Cd3ZnSe3Te in Cm, at 1.5 GPa | Stillinger-Weber (force field) (remark: without LO-TO splitting) | highest zone-center phonon 305 cm⁻¹
Nb3VC2N2 in P3m1 | r²SCAN | density of states within about 0.2 eV of the Fermi level 0.576 states/eV per atom
Sr2Cs2PAs in P4mm | PET-OMAD-S (machine-learned potential) | bulk modulus 19 GPa
TlNa2Cl3 in Immm | MACE-MPA-0 (machine-learned potential) | lowest optical phonon at the zone centre (negative if imaginary) -30.15 cm⁻¹
GaScSb2Te6 in R3m | r²SCAN+rVV10 | density 6.106 g/cm³ | mean distance to the nearest neighbour 2.924 Å | lattice constant a 4.170 Å | lattice constant c 60.88 Å | mean distance from the Ga site to its 6 nearest neighbours 2.929 Å
PtN2 in Pa-3 | HSE06 | calculated band gap 2.66 eV
L12 SnPd3, +2% biaxial strain in the (110) plane | MACE-MPA-0 (machine-learned potential) | lowest optical phonon at the zone centre (negative if imaginary) 90.10 cm⁻¹
Ga3PdIr2 in P4/mmm, +4.5% shear strain between [100] and [001] | r²SCAN | mean distance to the nearest neighbour 2.597 Å | shortest distance from Ga to its first shell of neighbours 2.586 Å | longest distance from Ga to its first shell of neighbours 3.245 Å
BaP in P-62m | HSE03+SOC | calculated band gap 1.08 eV
ZrHfCa2SbP3 in Pm, +1% biaxial strain in the (001) plane | HSE06 | calculated band gap 0.00 eV
K4SiCN4 in C2/m | HSE06 | shear modulus (Hill average) 9.81 GPa | Young's modulus (Hill average) 26.19 GPa | highest zone-centre vibration of the computed cell 1987 cm⁻¹ | Poisson's ratio (Hill average) 0.335 | longitudinal speed of sound in a polycrystal 4.393 km/s | transverse speed of sound in a polycrystal 2.186 km/s
ScK2H5 in P4/mmm | HSE06+BSE | binding energy of the lowest direct exciton 1.893 eV | energy of the lowest bright exciton 1.904 eV
Ru3Ti2Hf in P4/mmm | HSE06 | calculated band gap 0.00 eV
RuCaO4 in I41/a, -0.5% biaxial strain in the (001) plane | PBEsol+DMFT | largest lasting moment of a d shell in the paramagnet 1.245 μB | largest instantaneous moment of a d shell 1.935 μB
Rh2Cu3Al3 in P-62m | r²SCAN | phonon-limited resistivity at 300 K 12.9 μΩ cm
Ge2Sc2Se5 in R3m | HSE06 | calculated band gap 0.00 eV
Sc2As in P4/nmm | PBEsol | elastic constant C33 218.5 GPa | elastic constant C44 58.63 GPa | Poisson's ratio (Hill average) 0.227 | longitudinal speed of sound in a polycrystal 6.036 km/s | transverse speed of sound in a polycrystal 3.588 km/s | elastic Debye temperature 441.6 K
CuPt in Pmmn | EAM (force field) | volume 12.9 Å³ per atom
ScAg2In in Fm-3m | HSE06 | calculated band gap 0.00 eV
Rb2SiCl6 in Fm-3m | PET-OMat-S (machine-learned potential) | volume 29.0 Å³ per atom
LaMg2 in Fd-3m | r²SCAN | volume 28.2 Å³ per atom; vs experimental value: volume = 28.14 Å³/atom (diffraction)
MgO in Fm-3m, +3% shear strain between [001] and [110] | LDA | energy relative to the unstrained cell 3.933 meV/atom | shear stress 4.627 GPa
Ti2BaSrN4 in P4mm | PBEsol (remark: doubtful) | static dielectric constant 38.1
V4Cr in R-3m, +2.25% shear strain between [11-20] and [0001] | r²SCAN (remark: without LO-TO splitting) | highest zone-center phonon 279 cm⁻¹
AsSBr in P-1, at 4 GPa | LDA | lowest optical phonon at the zone centre (negative if imaginary) 76.08 cm⁻¹
Ni3FeB2 in Fmm2 | HISS (remark: not the ground state) | volume 8.8 Å³ per atom
OsC4O4 in Ibam | HSE06 | calculated band gap 3.23 eV
AlB5N6 in P3m1, +0.75% biaxial strain in the (0001) plane | HSE06 | calculated smallest direct gap 6.550 eV
TaK3S4 in P-43m | r²SCAN | lowest optical phonon at the zone centre (negative if imaginary) 38.56 cm⁻¹
MgCdCa2O4 in R3m | HISS | calculated band gap 3.71 eV
Ca4SSe2Te in P-4m2 | PBE0 | calculated smallest direct gap 4.369 eV
NiHfLa in P4/nmm | r²SCAN | resistivity times mean free path, ρλ (along c) 9.487 10⁻¹⁶ Ω m²